First-principles data

TaNbRu2Cu4 (space group Pmm2), +2% uniaxial strain along [001] by DFT-r2SCAN => lattice constant a 3.603 Å, lattice constant b 3.889 Å, lattice constant c 7.834 Å, density 11.05 g/cm³, mean distance to the nearest neighbour 2.592 Å, shortest distance from Ta to its first shell of neighbours 2.532 Å
BaSrTi2O6 (barium strontium titanium oxide) (space group P4/mmm), (001) in-plane biaxial strain of +1.6%, no out-of-plane cell relaxation by DFT-PBEsol => theoretical band gap 1.71 eV; vs experiment: Ba0.5Sr0.5TiO3 (alloy, Pm-3m): optical gap 3.2 eV (film, spin-coated at 8000 rpm on Si, annealed at 850 C, Tauc plot from reflectance)
BaSrZr2O6 (barium strontium zirconium oxide) (space group Amm2), biaxially strained by -1% in the (100) plane by DFT-PBEsol => theoretical band gap 3.22 eV
Al2Se3 (aluminum selenide) (space group Imm2) by PBE0 => theoretical smallest direct gap 3.211 eV; vs experiment: Al2Se3 (wurtzite, P63mc): band gap 3.1 eV (298 K)
Zn3GeO4 (space group P1) by DFT-r2SCAN => theoretical smallest direct gap 2.516 eV
Lu3In3Se2S4 (space group P1) by DFT (LDA) (remark: doubtful: it includes the strain energy of another functional's geometry) => formation energy -1.37 eV per atom
C5FeO5 (space group C2/c), under 8 GPa pressure by r²SCAN+D3(BJ) => volume 11.5 Å³ per atom; vs experiment: C5FeO5 (C2/c) at ambient pressure: volume 16.01 Å³/atom (diffraction)
PbH3Cl (space group Cmc21) by DFT (LDA) => electron effective mass 0.41 electron masses
PbZrO3 (lead zirconium oxide) (space group R-3) by DFT-HSE06 (remark: doubtful: it relaxed to a cell whose proportions differ from the given one's by over 8%) => volume 19.0 Å³ per atom; vs experiment: PbZrO3 (Pbam): volume 14.27 Å³/atom (100 K, diffraction)
Pd3Zn2In intermetallic (space group P4/mmm), -3.6% strain applied along the [100] axis by DFT-HSE06 => density of states within about 0.2 eV of the Fermi level 0.209 states/eV per atom
N (space group Immm), under 3 GPa pressure by r²SCAN+D3(BJ) => theoretical band gap 6.89 eV; vs experiment: N2 (Pa-3): optical gap 8.5 eV (film, 6 K, VUV absorption)
Ga4Al3SbAs6 (space group R3m) by SevenNet-l3i5+D3(BJ) (machine-learned potential) => formation energy -0.31 eV per atom
Mo (space group Im-3m), -2.25% biaxial strain in the (111) plane by TPSS => theoretical band gap 0.00 eV; vs experiment: unstrained Mo (Im-3m): band gap 0 eV (a metal, no gap)
Cl (space group Cmce), under 6 GPa pressure by evGW0@r²SCAN => theoretical smallest direct gap 5.561 eV
KPdF6 (potassium palladium fluoride) (space group R-3m) by DFT-r2SCAN => density of states within about 0.2 eV of the Fermi level 1.089 states/eV per atom
MoPt5 intermetallic (space group P-62m) by RPA@PBEsol (remark: doubtful: it includes the strain energy of another functional's geometry) => formation energy -0.20 eV per atom
PbSi5Ge6 (space group P3m1) by DFT (LDA) => density of states within about 0.4 eV of the Fermi level 0.168 states/eV per atom
Sc2HfPd intermetallic (space group P4/mmm) by DFT (LDA) => density of states within about 0.2 eV of the Fermi level 1.097 states/eV per atom, mean Fermi velocity 3.007 10⁵ m/s
AlBiSiS (space group P3m1) by r²SCAN+D3(BJ) => electron effective mass 0.21 electron masses
MnZnS2 (manganese zinc sulfide) (space group P3m1), spin-paired calculation by DFT-r2SCAN => energy relative to the ferromagnetic start 2363 meV per Mn atom
SrCaNb2O6 (strontium calcium niobium oxide) (space group Pmn21) by SevenNet-0 (machine-learned potential) => volume 13.1 Å³ per atom
BaPbMnO4 (barium lead manganese oxide) (space group I4mm) by DFT-r2SCAN (remark: doubtful: the gap is so narrow that the bands may be inverted) => electron effective mass 0.43 electron masses
ZrRhGa intermetallic (space group P-6m2) by HISS => volume 16.7 Å³ per atom
GaBPAs (space group R3m) by DFT-HSE06 (remark: without LO-TO splitting) => highest zone-center phonon 732 cm⁻¹
MnNF (space group Pmn21), under 2 GPa pressure by PBEsol+U => magnetic moment 0.00 μB per atom
h-WO3 (space group P6/mmm), shear strain of +1.12% between the [1-100] and [0001] directions by DFT-HSE06 (remark: doubtful) => hole mass (harmonic mean over directions) 1.740 m_e
Hf3Sn (space group P63/mmc) by DFT-PBEsol => formation energy -0.29 eV per atom
Zr5Tl intermetallic (space group Cmmm), biaxially strained by +2.4% in the (010) plane by DFT-r2SCAN => longest distance from Zr to its first shell of neighbours 3.222 Å, strain normal to the (010) plane -3.277 %
Mg3RuPd2InPb2 (space group Amm2) by PET-MAD-S 1.6 (machine-learned potential) => formation energy -0.30 eV per atom
AgCdF3 (silver cadmium fluoride) (space group Pm-3m) by DFT (LDA) => electron effective mass 0.36 electron masses
Al2Ga2SSe5 (space group Cm) by rev-vdW-DF2 => volume 22.3 Å³ per atom
V5Ru3 intermetallic (space group P4/mmm), biaxially strained by +2.25% in the (001) plane by rev-vdW-DF2 => density of states within about 0.2 eV of the Fermi level 1.159 states/eV per atom